Simulation summary

| compound | symmetry | case | method | remark | result | experiment |
|---|---|---|---|---|---|---|
| TaWSe4 | P-6m2 | +2% strain applied along the [11-20] axis | PBE+D3(BJ) | - | volume 20.9 Å³/atom | - |
| Cu8O3S | P-42m | - | MACE-MPA-0+D3(BJ) (machine-learned potential) | doubtful: it relaxed to a cell whose proportions differ from the given one's by over 8% | lowest optical phonon at the zone centre (negative if imaginary) 18.48 cm⁻¹ | - |
| SrTiN2 | P4/nmm | - | AM05 | - | calculated smallest direct gap 0.701 eV | band gap 1.63 eV (polycrystal, optical absorption edge) |
| cubic SrSnO3 | Pm-3m | - | PBE | - | lattice constant a 4.112 Å; density 6.074 g/cm³; mean distance to the nearest neighbour 2.226 Å; shortest distance from Sn to another atom 2.056 Å | SrSnO3 (orthorhombic, Pnma): density 6.56 g/cm³ (powder, X-ray density) |
| Pb3In2O5F2 | I4/mmm | - | r2SCAN | - | electron effective mass 0.50 m_e | - |
| Zn2SnO4 | Pbam | on the lattice of Cd2SnO4 | PBEsol | - | mean distance to the nearest neighbour 2.048 Å; mean distance from the Zn site to its 6 nearest neighbours 2.454 Å | - |
| AlBSb2 | P3m1 | - | r2SCAN | - | density 4.929 g/cm³; mean distance to the nearest neighbour 2.414 Å; lattice constant a 4.014 Å; lattice constant c 20.38 Å | - |
| YAlSc8Ga2N12 | C2/m | - | PET-OMat-S (machine-learned potential) | - | bulk modulus 189 GPa | - |
| Ag2CuIn | Pmn2_1 | - | PBEsol | - | formation energy -0.01 eV/atom | - |
| LuNaSSe | I4_1md | +1.5% strain applied along the [110] axis | r²SCAN+D3(BJ)-ATM | - | volume 22.3 Å³/atom | - |
| TlGeI3 | R3m | +0.8% strain applied along the [0001] axis | GLLB-SC | - | hole mass (harmonic mean over directions) 0.232 m_e | - |
| HfMoN2 | P-6m2 | - | MACE-MPA-0 (machine-learned potential) | without LO-TO splitting | highest zone-center phonon 437 cm-1 | - |
| PbNi3S4 | Pmmm | - | PBEsol | - | calculated band gap 0.00 eV | - |
| fluorite-type SrCl2 | - | (001) in-plane biaxial strain of -2% | CHGNet 0.3.0 (machine-learned potential) | - | volume 28.4 Å³/atom | unstrained SrCl2 (Fm-3m): volume 28.23 Å³/atom (diffraction) |
| SnSi3C2Ge2 | Cm | (001) in-plane biaxial strain of -0.5% | GFN1-xTB (tight binding) | - | volume 16.8 Å³/atom | - |
| Si8C5Ge3 | Pm | - | PW91 | - | density of states within about 0.4 eV of the Fermi level 0.186 states/eV per atom | - |